With MACE-MPA-0 (machine-learned potential), we obtain for CuAuIn2 in P4/mmm (at a pressure of 10 GPa) a minimum optical phonon frequency ω_min at the Γ point (imaginary modes negative) of 79.37 cm^-1.
With r2SCAN, we obtain for CaPt2Sn in P4/mmm a DOS within ~0.2 eV of EF of 0.406 states/eV per atom, an average Fermi velocity of 7.556 10⁵ m/s, a Drude ħω_p (rms average over x, y and z) of 6.493 eV, a bare in-plane plasma frequency ωp,ab of 5.827 eV, a c-axis unscreened plasma energy of 7.652 eV and a (ρλ)_avg over directions of 10.88 10⁻¹⁶ Ω m².
Calculations on TlHSe in I4mm (at the lattice parameters of CsHSe) with HSEsol yield a calculated E_gap of 2.49 eV.
With r2SCAN+D3(BJ), we obtain for CdPSeO2 in C2/m an orientationally averaged effective hole mass (harmonic average) of 0.950 m0.
With PET-OMAD-S (machine-learned potential), we obtain for Ti6Al2As in P-62m (remark: without LO-TO splitting) a top zone-centre optical mode of 357 cm^-1.
Calculations on NaGaAs in C2/m with HSE06 yield a lattice constant a of 9.765 Å, a unit-cell edge length b of 4.010 Å, a c lattice constant of 7.281 Å, a mass density of 3.962 g/cm³, a mean nearest-neighbour (NN) spacing of 2.661 Å and a β (conventional cell) of 99.68 degrees.
Calculations on Ti2Rh2Co3Ni in Fmmm (under uniaxial strain of +1.2% in the [001] direction) with PET-MAD-S 1.6 (machine-learned potential) yield a volume of 12.2 A^3/atom.
With vdW-DF, we obtain for MgY2Cu in P4mm a calculated E_gap of 0.00 eV.
Calculations on 3R-WS2 in R3m (at 1.5 GPa) with MACE-MPA-0+D3(BJ) (machine-learned potential) yield a volume of 17.1 A^3/atom. In experiments on WS2 (R3m) at ambient pressure, the volume is 17.74 Å³/atom (diffraction).
Calculations on Ru2GaP in P4/mmm (at the lattice parameters of Ru2AlP) with HISS yield a calculated E_gap of 0.00 eV.
Calculations on Sr3Zn3Bi2AsH3 in R3 with LDA yield a volume of 19.7 A^3/atom.
Calculations on V2Cu3Pd3 in C222 with optB86b-vdW (remark: not the ground state) yield a magnetic moment of 0.26 μB per atom.
With r2SCAN, we obtain for TiRh4Al3 in I4/mmm a mass density of 8.239 g/cm³, a mean nearest-neighbour (NN) spacing of 2.592 Å, a lattice constant a of 4.258 Å, a c lattice constant of 12.02 Å and an average Rh-site bond length (14 nearest neighbors) of 2.778 Å.
With HSEsol, we obtain for SrCaCdGa in F-43m (remark: without LO-TO splitting) a top zone-centre optical mode of 161 cm^-1.
Calculations on BaSr3Bi2O in Immm with PBEsol yield a volume of 32.3 A^3/atom.
With PBEsol, we obtain for Cd3Sn3S2Se4 in P-3m1 a lattice constant a of 4.033 Å, a c lattice constant of 19.86 Å, a mass density of 6.374 g/cm³ and a mean nearest-neighbour (NN) spacing of 2.838 Å.
With optB88-vdW, we obtain for BaAg2SnTe4 in I222 (remark: without LO-TO splitting) a top zone-centre optical mode of 172 cm^-1.
Calculations on TaVCo2Sb2 in P-4m2 with r2SCAN (remark: without LO-TO splitting) yield a top zone-centre optical mode of 267 cm^-1.
With LDA, we obtain for Au2AgZn in P4mm a ΔHf of -0.12 eV/atom.
With PBEsol, we obtain for Ga2SeTe2 in Imm2 (at a pressure of 4 GPa) (remark: without LO-TO splitting) a top zone-centre optical mode of 272 cm^-1.
With PET-OMAD-S (machine-learned potential), we obtain for Ag5PdSn2 in I4/mmm (remark: doubtful: the cell and its end members may not have kept one structure) an enthalpy of mixing ΔH_mix from the Pm-3m end members Pd3Sn and Ag3Sn of 14.97 meV/atom.
With HSE06, we obtain for Na3Li3TePo2 in Imm2 (remark: doubtful: it includes the strain energy of another functional's geometry) an enthalpy of mixing ΔH_mix from the Immm end members Na6TePo2 and Li6TePo2 of 45.84 meV/atom.
Calculations on YAu2Cd in Fm-3m with WC yield a DOS within ~0.2 eV of EF of 0.515 states/eV per atom and an average Fermi velocity of 7.443 10⁵ m/s.
Calculations on MoSiB4 in Immm with LDA yield a DOS within ~0.2 eV of EF of 0.253 states/eV per atom.